| formula | symmetry | system | method | remark | result | measured |
|---|---|---|---|---|---|---|
| NaBaP | P4/nmm | - | DFT (PBEsol) | - | elastic constant C13 24.41 GPa; elastic constant C33 51.93 GPa; elastic constant C44 17.22 GPa; Poisson's ratio (Hill average) 0.262; longitudinal speed of sound in a polycrystal 4.015 km/s; transverse speed of sound in a polycrystal 2.282 km/s | - |
| Zn2HgS3 | C2, No. 5 | - | PET-OMat-S (machine-learned potential) | - | volume 20.5 Å³/atom | - |
| Zn4GeSe5 | I4, No. 79 | - | DFT (PBEsol) | - | hole mass (harmonic mean over directions) 0.484 m_e; shear modulus (Hill average) 31.41 GPa; Young's modulus (Hill average) 81.05 GPa; elastic constant C11 137.3 GPa; elastic constant C12 55.02 GPa | - |
| TiZr2Y3N6 | C2/m, No. 12 | - | DFT (r2SCAN) | - | volume 12.7 Å³/atom | - |
| AlNb2N | R-3m, No. 166 | - | DFT (PBEsol) | - | elastic constant C13 164.9 GPa; elastic constant C33 326.0 GPa; elastic constant C44 14.24 GPa; Drude plasma energy (mean over directions) 3.413 eV; Drude plasma energy (in the basal plane) 3.899 eV; Drude plasma energy (along c) 2.131 eV | - |
| Pt2Ir3Gd | Cmmm, No. 65 | - | DFT (r2SCAN) | - | density of states within about 0.4 eV of the Fermi level 0.741 states/eV per atom; spin polarisation near the Fermi level 2.51 %; largest spin moment on one atom 7.057 μB | - |
| CaPdCu2 | R3m | - | SOGGA | - | volume 18.1 Å³/atom | - |
| VTa2CN2 | Cm, No. 8 | - | DFT (PBEsol) | - | formation energy -0.97 eV/atom | - |
| NiB2 | P6_3/mmc, No. 194 | - | hybrid DFT (HSE06) | - | volume 7.9 Å³/atom | - |
| WRu4Al3 | Pmmm | - | MS1 | - | density of states within about 0.2 eV of the Fermi level 0.400 states/eV per atom | - |
| TiRb2Br2Cl4 | I4/mmm, No. 139 | - | DFT (r2SCAN) | - | mean electronic relative permittivity 3.301; long-wavelength refractive index (mean over directions) 1.817; birefringence (extraordinary less ordinary index) 0.078 | - |
| Ru4La4SiGe3 | I4mm, No. 107 | - | DFT (PBEsol) | - | formation energy -0.72 eV/atom | - |
| WZnO4 | P2/c, No. 13 | - | HSE06+BSE | - | refractive index at 589 nm with excitons 2.365 | refractive index = 2.2 |
| Hg3BeTe2S2 | Cmm2, No. 35 | - | DFT (r2SCAN) | - | density 7.119 g/cm³; mean distance to the nearest neighbour 2.404 Å; lattice constant a 8.484 Å; lattice constant b 8.674 Å; lattice constant c 5.897 Å; mean distance from Te to its nearest neighbour 2.533 Å | - |
| Ga2In2AsP3 | R3m, No. 160 | external pressure of 1 GPa | DFT (r2SCAN) | - | change in volume -1.446 % | - |
| Ir2ZrSSe5 | Cm, No. 8 | external pressure of 3 GPa | optB86b-vdW | - | density of states within about 0.2 eV of the Fermi level 0.470 states/eV per atom | - |
| Nb2PtAu | P4/mmm | - | DFT-LDA | - | volume 16.2 Å³/atom | - |
| Au5Mn | Cmmm, No. 65 | - | MVS | - | net magnetic moment 0.76 μB/atom | - |
| AgPbBr3 | Pm | -1.2% biaxial strain in the (001) plane | DFT (r2SCAN) | without LO-TO splitting | highest zone-center phonon frequency 152 cm-1 | - |
| SrGeAs2O8 | C2/m, No. 12 | - | CAM-B3LYP | - | lowest optical phonon at the zone centre (negative if imaginary) 22.56 cm⁻¹ | - |
| GaZn2CuTe4 | I-42m, No. 121 | -1.6% equibiaxial strain in (100) | Hartree-Fock | - | energy relative to the unstrained cell 3.438 meV/atom; mean in-plane stress, positive in tension -1.088 GPa | - |
| alpha-Si3N4 | P31c, No. 159 | under biaxial strain of +4.5% in the (11-20) plane, other dimensions fixed | DFT (PBEsol) | doubtful: the cell isn't fully relaxed | calculated smallest direct gap 4.059 eV | unstrained Si3N4 (P31c): optical gap = 5.6 eV (powder, diffuse reflectance edge) |
| AlGaIn3N5 | R3m, No. 160 | - | DFT (r2SCAN) | - | calculated band gap 0.48 eV | - |
| Mg2CaK2Te4 | C2/m, No. 12 | - | MACE-MPA-0 (machine-learned potential) | - | volume 35.7 Å³/atom | - |